How well do first-principles methods describe K3AgSn3Se8 (P4/nbm)?

Density. Measurements give 4.592 g/cm³ (tetragonal, single crystal, calculated from X-ray cell). Calculations give 4.6 g/cm³ with r2SCAN+rVV10 and 4.41 g/cm³ with r²SCAN.

Band gap. In the lab it is 1.8 eV. Calculations give 1.50 eV with r²SCAN, 2.32 eV with G0W0 with spin-orbit coupling, 2.04 eV with HSE06 and 1.46 eV with r2SCAN+rVV10.